Calculated properties

rev-vdW-DF2 gives SrZn2AgGa (I4mm) a density of states within about 0.2 eV of the Fermi level of 0.487 states/eV per atom.
r2SCAN predicts that Sn3SSe2 (C2/m) (in the Pb3SSe2 lattice) has a calculated band gap of 0.0 eV.
PET-MAD-S 1.6 (machine-learned potential) predicts that MgIn2ZnF6 (Fm-3m) has a volume of 14 Å³/atom.
DD-RSH-CAM predicts that InGa2N3 (I-4m2) (remark: doubtful: the k-mesh, or the interpolation on it, may be too coarse) has a calculated band gap of 1.8 eV.
PET-OMat-S (machine-learned potential) predicts that FePtF6 (R-3) has a volume of 14 Å³/atom.
LDA predicts that GaBNP (Pmc21) (-2.4% [100] uniaxial strain) has a calculated band gap of 0.2 eV.
PBEsol predicts that LiNbO3-type magnesium titanate (+2% isotropic strain within the (10-10) plane) has a lowest optical phonon at the zone centre (negative if imaginary) of 229.5 cm⁻¹, a mean electronic relative permittivity of 5.061 and a long-wavelength refractive index (mean over directions) of 2.250. Experiment gives unstrained MgTiO3 (geikielite (hexagonal), R-3) a refractive index of 2.19 (mean index).
rVV10 gives InGa3Te10 (Cm) an energy of formation of -0.2 eV/atom.
r2SCAN predicts that NaCa3Zn2 (P4mm) (on the lattice of SrCa3Zn2) has a density of states within about 0.2 eV of the Fermi level of 0.703 states/eV per atom.
PBEsol predicts that Ti4CoNi7 (P2/m) has a transverse speed of sound in a polycrystal of 3.726 km/s and an elastic Debye temperature of 539.6 K.
r2SCAN predicts that Ba2SeTe (R-3m) has a volume of 40 Å³/atom.
PBEsol predicts that hexagonal perovskite barium nickelate (+0.75% isotropic strain within the (10-10) plane) has an energy relative to the unstrained cell of 0.966 meV/atom and a mean in-plane stress, positive in tension of 1.577 GPa.
DD-RSH-CAM gives Al4P3As (P-4m2) (-1% biaxial strain in the (001) plane) a calculated smallest direct gap of 2.306 eV.
r2SCAN gives Zr2AgGa (Pmm2) an energy of formation of -0.3 eV/atom.
mBEEF gives Ba3CaTe4 (Cmmm) a hole mass (harmonic mean over directions) of 0.459 m_e.
PET-MAD-S 1.6 (machine-learned potential) predicts that KNa2P (R3m) has a volume of 31 Å³/atom.
r2SCAN predicts that LaMo2C2 (I4/mmm) has a volume of 15 Å³/atom.
r2SCAN predicts that MgTa2Sn (P4/mmm) (in the MgZr2Sn lattice) has a resistivity times mean free path, ρλ (in the basal plane) of 19.66 10⁻¹⁶ Ω m² and a resistivity times mean free path, ρλ (along c) of 12.89 10⁻¹⁶ Ω m².
PBEsol predicts that Cd4HgSeTe4 (I-4) (+2.4% uniaxial strain along [110]) (remark: without LO-TO splitting) has a top optical phonon of 172 cm-1.
r²SCAN+rVV10 gives In2TiCl6 (C2/m) (remark: without LO-TO splitting) a top optical phonon of 338 cm-1.
rVV10 predicts that Au2S2IBr (P1) has a volume of 27 Å³/atom.
PET-OMAD-S (machine-learned potential) gives TaNb2Hg6In3 (Cmmm) (remark: without LO-TO splitting) a top optical phonon of 196 cm-1.
r²SCAN+D4 predicts that MgCd2ZnSe4 (R3m) has a volume of 26 Å³/atom.
LDA gives Al3Co4Si4 (I-43m) (in the Mg3Co4Si4 lattice) a density of states within about 0.4 eV of the Fermi level of 0.427 states/eV per atom.
HISS predicts that Cu2GeS2Se (Imm2) has a bulk modulus of 73 GPa.
optB88-vdW gives NbRh (P4/mmm) a volume of 16 Å³/atom. Experiment gives it a volume of 15.38 Å³/atom (diffraction).
r2SCAN gives Cd3ZnSe2Te2 (R3m) a lowest optical phonon at the zone centre (negative if imaginary) of 26.99 cm⁻¹.
optB86b-vdW predicts that In5AlSb6 (P-4m2) (remark: doubtful: it includes the strain energy of another functional's geometry) has an energy of formation of -0.1 eV/atom.
PET-OMat-S (machine-learned potential) predicts that AuCuGa4 (P4/mmm) has a shear modulus (Hill average) of 22.99 GPa, a Young's modulus (Hill average) of 62.57 GPa, an elastic constant C11 of 105.2 GPa, an elastic constant C12 of 51.83 GPa, an elastic constant C13 of 65.40 GPa and an elastic constant C33 of 100.6 GPa.
PBEsol gives YIn3 (I4/mmm) a resistivity times mean free path, ρλ (in the basal plane) of 12.19 10⁻¹⁶ Ω m² and a resistivity times mean free path, ρλ (along c) of 10.02 10⁻¹⁶ Ω m².
PBEsol gives VRuF6 (R-3) a density of states within about 0.2 eV of the Fermi level of 0.600 states/eV per atom, a spin polarisation near the Fermi level of 99.98 %, a shear modulus (Hill average) of 34.12 GPa, a Young's modulus (Hill average) of 77.90 GPa, an elastic constant C11 of 74.30 GPa and an elastic constant C12 of -9.64 GPa.
PBEsol predicts that Co2Sn3 (P-3m1) has a volume of 17 Å³/atom.